PBEsol gives V_Ir^{×} in CaMg4Ir in Pmma, orthorhombic (24 atoms per supercell, pure elements as reference) a formation enthalpy of 1.49 eV.
MACE-MPA-0 (machine-learned potential) gives V_Si^{×} (site 4 of 4) in NbSi4C5 in P3m1, trigonal (70 atoms per supercell, pure elements as reference) a formation enthalpy of 6.33 eV.
BEEF-vdW gives the (101) facet of Co2Cu2Al in I4/mmm, tetragonal (8.2 Å thick film) a magnetization M of 0.41 μB/atom.
mBJ predicts that Pt_Cu in chalcopyrite copper aluminum diselenide in I-42d, tetragonal (1-in-8 replacement) has a net spin magnetisation per cell of 1 μ_B and a highest spin magnetic moment among all atomic sites of 0.479 μ_B.
r²SCAN+D3(BJ) gives Hf2TiSnS8 in P3m1, trigonal a computed largest gap near EF of 0.725 eV and a computed gap between the highest occupied and lowest unoccupied levels of 0.725 eV.
HSEsol gives the (100) facet of cesium uranate (Cs2UO4) in I4/mmm, tetragonal (4.4 Å thick film) a computed minimum direct band gap of 3.701 eV.
PET-OMat-S (machine-learned potential) predicts that Nb2TaW6 in C2/m, monoclinic has a heat of formation of -0.06 eV per atom.
r2SCAN gives BaY3Ru in Pmma, orthorhombic a heat of formation of -0.20 eV per atom.
HSE06 gives a (010) film of ScTiGe4 (about 9 Å thick (on the ordered crystal's own axes), with La for the outermost Sc) a computed bandgap of 0.00 eV.
r2SCAN gives Lu5ScAl2N in I4mm a polycrystalline transverse sound velocity of 2.473 km/s and a Debye characteristic temperature from elastic data of 292.3 K.
In experiments on bulk GeS (Pnma), the smallest direct gap is 1.6 eV (single crystal, room-temperature absorption). GLLB-SC predicts that the (11-20) facet of germanium monosulfide (GeS) in R3m, rhombohedral (7.5 Å thick film) has a computed minimum direct band gap of 1.738 eV.
r2SCAN predicts that the (100) facet of TaAlB in Cmcm, orthorhombic (4.9 Å thick film) has an average nearest-neighbor distance of 2.215 Å, a separation of the film's two opposite outermost atomic planes of 3.612 Å and a separation of the closest pair of atoms of 1.698 Å.
r2SCAN predicts that V_Pd^{×} (next to 3 Co and 9 Pd) in Co2Pd3 in R-3m, rhombohedral (35-atom simulation cell) has a net spin magnetisation per cell of 33.77 μ_B and a highest spin magnetic moment among all atomic sites of 2.179 μ_B.
HSE06 predicts that Ge_Sb (site 2 of 4) in In4AlAsSb4 in Imm2, orthorhombic (1-in-12 replacement) has a substitutional energy of 1.14 eV.
r2SCAN gives InGaSb2 in Pmn21, orthorhombic a unit cell dimension a of 4.482 Å, a cell parameter along the b axis of 17.94 Å, a c-axis lattice parameter of 6.348 Å, a theoretical density of 5.571 g/cm^3, an average nearest-neighbor distance of 2.701 Å and a separation of the closest pair of atoms of 2.654 Å.
vdW-DF3-opt1 predicts that the (010) facet of Zr2Ta3Si4 in P21/c, monoclinic (6.8 Å thick film) has a mean density of states in a window of roughly ±0.2 eV centred on EF of 0.725 states/eV per atom.